Task: estimate the HSE06@PBE result for CdMg3O4 (P3m1) (+5.4% shear deformation between [0001] and [11-20]).
Answer: computed energy band gap 2.6 eV

Task: estimate the HSE06@PBE result for Pb4Sn3Te7 (C2/m) (+3% uniaxial deformation along [100], cell otherwise fixed).
Answer: computed energy band gap 0.7 eV

Q: What does PBEsol give for In4GaAlN6 (Cm) (uniaxial strain ∥ [100]: -2.4%)?
A: The computed energy band gap is 0.5 eV.

Experimentally, unstrained CuSbSe2 (Pnma) has a band gap of 1.09 eV (approximate value).
Q: What does PBEsol0 give for chalcostibite-type CuSbSe2 (+2.4% (010) biaxial strain)?
A: The computed energy band gap is 1.8 eV.

Q: What does HSE06 give for SiGe3 (R3m)?
A: The computed energy band gap is 1.0 eV.

In experiments on VO2 (C2/m), the band gap is 0.6 eV (give or take 0.1, in a phase that strain holds, at an unstated temperature, by infrared spectroscopy and ellipsometry, on a twinned crystal).
Q: What does RPBE give for VO2(B) (+1.6% (001) biaxial strain)?
A: The computed energy band gap is 0.0 eV.

Q: What does PBE give for Hf2Al3C4 (P63/mmc)?
A: The computed energy band gap is 0.0 eV.

Task: estimate the PBE result for Co4HfZrSi4 (C2/m) (+5.4% shear strain between [001] and [010]).
Answer: computed energy band gap 0.0 eV

Task: estimate the PBE result for CoNi3Ge2Si2 (Pm) (with the lattice vectors of PdNi3Ge2Si2).
Answer: computed energy band gap 0.0 eV

When LiF (Fm-3m) at ambient pressure is measured, the band gap is 13.6 eV (direct, at zone centre).
Q: What does GW (G₀W₀@PBE) give for B1 LiF (pressurized to 2.5 GPa)?
A: The computed energy band gap is 14.0 eV.

Q: What does PBEsol give for TeSMo2O12 (I4mm)?
A: The computed energy band gap is 0.9 eV.

As measured, MgTiO3 (R-3) at ambient pressure has a band gap of 3.7 eV (298 K).
Q: What does HSE06 give for MgTiO3 (P4mm) (pressurized to 2.5 GPa)?
A: The computed energy band gap is 4.7 eV.